Calculated properties

Task: estimate the PET-MAD-S 1.6 (machine-learned potential) result for PtSi₃Ti₄ in Cmmm.
Answer: volume 14.4 Å³/atom

Task: estimate the PET-OMat-S (machine-learned potential) result for AsBeK₂PRb₂ in R3m.
Answer: volume 36.3 Å³/atom

Q: What does TM give for Au2CuAl3 in P-3m1?
A: The volume is 15.0 Å³/atom.

Q: What does HSE06 give for Eu₂GeMg₂Si in Pmc2₁?
A: The volume is 24.8 Å³/atom.

Task: estimate the r2SCAN result for MgPb₃Se₂Te₂ in R3m ((101̄0)-plane biaxial strain: -1%).
Answer: volume 29.6 Å³/atom

Q: What does PET-MAD-S 1.6 (machine-learned potential) give for Ru₂Ti₃W in P4/mmm?
A: The volume is 15.0 Å³/atom.

Task: estimate the r2SCAN+rVV10 result for PSi in R3m.
Answer: volume 20.6 Å³/atom
Experimentally, PSi (Cmc21) has a volume of 20.64 Å³/atom (293 K, diffraction).

Q: What does r2SCAN+rVV10 give for Au₃CaSc₂ in P4/mmm?
A: The volume is 20.4 Å³/atom.

Q: What does PBEsol give for AlFeLa₂O₆ in I4/m ((001)-plane biaxial strain: +3%) (remark: not the ground state)?
A: The volume is 11.8 Å³/atom.

Q: What does PET-MAD-S 1.6 (machine-learned potential) give for As₂CZn in R3̄m?
A: The volume is 20.7 Å³/atom.

Q: What does r2SCAN give for Ge₂Si₃Sn in I4̄m2 (+2.4% strain applied along the [001] axis)?
A: The volume is 23.3 Å³/atom.

Q: What does r2SCAN+rVV10 give for NbBiO5 in P4/n?
A: The volume is 13.4 Å³/atom.

Q: What does HISS+SOC give for N₂V₃ in R3̄c?
A: The volume is 9.4 Å³/atom.

Q: What does r2SCAN give for LaCo2GeSi in I4mm?
A: The volume is 16.5 Å³/atom.

Q: What does PBEsol+D3(BJ) give for Ba2Al3Sn in Pmm2?
A: The volume is 29.7 Å³/atom.

Task: estimate the HSE06 result for Al₄As₃In₃P₄ in R3m.
Answer: volume 23.7 Å³/atom

Task: estimate the PET-OMAD-S (machine-learned potential) result for In2Ga2P3Sb in Cmm2.
Answer: volume 24.7 Å³/atom

Q: What does r2SCAN give for NiAuPb2 in P-3m1 (-2.4% biaxial strain in the (10-10) plane)?
A: The volume is 21.5 Å³/atom.

Q: What does PET-MAD-S 1.6 (machine-learned potential) give for GaIn₂N₄Y in P3m1?
A: The volume is 15.2 Å³/atom.

Task: estimate the MACE-MPA-0+D3(BJ) (machine-learned potential) result for H2InI5 in P1.
Answer: volume 35.2 Å³/atom

Task: estimate the PBEsol result for Ag₂Cs₂HfSSe₃ in P1.
Answer: volume 29.8 Å³/atom

Task: estimate the rVV10 result for MoS₄Te in P2/m (remark: doubtful: it relaxed to a cell whose proportions differ from the given one's by over 8%).
Answer: volume 22.6 Å³/atom

Task: estimate the PBEsol result for IrSiY₂ in Amm2.
Answer: volume 21.3 Å³/atom

Task: estimate the r2SCAN result for AgAsAuCs₄P in Cm.
Answer: volume 35.9 Å³/atom

Q: What does r2SCAN+D4 give for AsAu₃Te₄ in I4̄2m ((001)-plane biaxial strain: +0.75%)?
A: The volume is 30.4 Å³/atom.

Task: estimate the SCAN result for Cd₂P₂Ra in P3̄m1.
Answer: volume 26.5 Å³/atom

Task: estimate the HSE06 result for ordered W₀.₅Mo₀.₅Rh in P4/mmm.
Answer: volume 14.3 Å³/atom

Q: What does HISS give for AuNi₂Pt₃ in P4/mmm (at 2.5 gigapascals) (remark: doubtful)?
A: The volume is 14.3 Å³/atom.

Q: What does HSE06 give for InGaNAs in Pmc21?
A: The volume is 18.6 Å³/atom.

Q: What does PBEsol give for BiMnRu₂ in Fm3̄m?
A: The volume is 15.5 Å³/atom.

Task: estimate the mBEEF result for Al₄MgSr in P6/mmm.
Answer: volume 22.3 Å³/atom

Task: estimate the MACE-MPA-0 (machine-learned potential) result for PScZr in P4/nmm.
Answer: volume 18.6 Å³/atom